Within PBE+D3(BJ), a neutral silver vacancy defect in Ag1 Al1 Cl6 Cs2 (space group #225) (40-atom simulation cell) is found to have a calculated maximum bandgap in the neighbourhood of the Fermi energy of 2.750 eV and a calculated energy separation between the highest filled and lowest empty states of 0.000 eV.
Within MACE-MPA-0 (machine-learned potential), carbon replacing nitrogen (site 6 of 8) in Ge1 N8 Si3 Zn4 (space group #1) (1/16 substitution) is found to have an energy of substitution of 2.55 eV.
Within DFT (PBEsol), a (110)-oriented surface of In1 Rb1 S2 (space group #122) (10.4 Å thick) is found to have a surface formation energy of 0.37 J/m^2.
Tin replacing gallium (site 3 of 3) in Ga3 In1 N6 Sc2 (space group #6) (1/6 substitution) was studied in DFT (PBEsol), where its energy of substitution equals 1.27 eV.
A sheet of tetradymite-type Bi2Te2Se (space group R-3m) (1 layer) was studied in PBE+D3, where its calculated min. direct gap equals 1.231 eV. Experiment gives Bi2Te2Se (R-3m) a band gap of 0.3 eV (n-type).
A neutral cadmium vacancy defect in Cd1 Ge2 O6 Zn1 (space group #146) (40-atom simulation cell) was studied in DFT (PBE), where its mean outward NN displacement Δr around the defect equals -0.004 Å.
Within DFT (PBE), phosphorus replacing germanium (site 7 of 7) in Ge7 Sn1 (space group #8) (1/28 substitution) is found to have a calculated energy separation between the highest filled and lowest empty states of 0.000 eV.
A neutral Sc-on-Sb antisite in half-Heusler ScPtSb (space group F-43m) (24-atom cell) was studied in mBJ, where its cell spin magnetic moment equals 2 μ_B and its largest atomic spin magnetic moment equals 0.270 μ_B.
Ga1 In11 La2 Li2 (space group #42) was studied in DFT (PBEsol), where its crystal density equals 7.099 g/cm³, its mean NN distance equals 3.109 Å, its cell length a equals 9.209 Å, its cell parameter along the b axis equals 9.287 Å, its c equals 17.77 Å and its average distance between In and its 12 nearest neighbours equals 3.234 Å.
Within DFT (PBE), Ga substituting for Mn in MnS (space group R-3m) (1 in 14) is found to have an energy of substitution of 0.51 eV.
Within DFT-LDA, Al4 Cd1 Mg1 O8 (space group #216) is found to have a calculated E$_{gap}$ of 3.75 eV.
Ge1 N8 Sn5 (space group #216) was studied in HSE03, where its calculated maximum bandgap in the neighbourhood of the Fermi energy equals 1.307 eV and its calculated energy separation between the highest filled and lowest empty states equals 1.307 eV.
MnP-type platinum monosilicide was studied in DFT (PBE), where its heat of formation equals -0.64 eV atom⁻¹. In experiments on it, the formation enthalpy is -120 kJ/mol (298.15 K).
A (010)-oriented film of Al1 Ba2 Sb1 (slab thickness of about 10 Å, indexed in the ordered cell, Sb atoms nearest the surface replaced with P) was studied in DFT (PBEsol), where its DOS within ~0.2 eV of E$_{F}$ equals 0.863 states/eV per atom.
A (10$\bar{1}$0)-oriented surface of Ag1 Zn2 (space group #194) (4.4 Å thick) was studied in DFT (PBEsol), where its surface formation energy equals 1.03 J/m^2.
Within hybrid DFT (HSE06), a (0001)-oriented surface of GeS$_{2}$ (germanium disulphide) (space group #154) (9.2 Å thick) is found to have a calculated E$_{gap}$ of 2.29 eV. Experimentally, bulk GeS2 (amorphous, glass) has an optical gap of 3.2 eV (approximate).
Within DFT (r2SCAN), Li1 Na1 O6 Ta2 (space group #146) is found to have a harmonic mean of the directional hole effective masses of 2.453 m_0.
Barium replacing strontium in alpha-ThSi2-type strontium disilicide (1/10 substitution) was studied in DFT (r2SCAN), where its cell length a equals 4.475 Å, its c equals 13.84 Å, its mean dopant–neighbour distance over the 12 closest atoms equals 3.356 Å and its change in cell volume per atom equals 1.335 %.
Ga2 Ge1 O8 Zn3 (space group #8) was studied in DFT (PBE), where its effective mass of electrons equals 0.19 m_0.
A (100)-oriented surface of Al2 As3 Ga1 (space group #44) (6.0 Å thick) was studied in DFT (PBE) (remark: doubtful: it includes the strain energy of another functional's geometry), where its surface formation energy equals 0.71 J/m^2.
Within DFT (PBEsol), Cd1 Pb1 S1 Se1 (space group #160) is found to have a calculated min. direct gap of 1.224 eV.
BaZrFe4P4 (space group C2/m) was studied in DFT (PBEsol), where its DOS within ~0.2 eV of E$_{F}$ equals 0.625 states/eV per atom.
Ta2NbN3 (space group P-6) was studied in MACE-MPA-0 (machine-learned potential), where its bulk elastic modulus equals 362 GPa.
Within PBE+D3(BJ), a two-dimensional crystal of Hf2 Se3 Te3 Zr1 (space group #8) (1L) is found to have a cleaving energy of 0.45 J/m^2.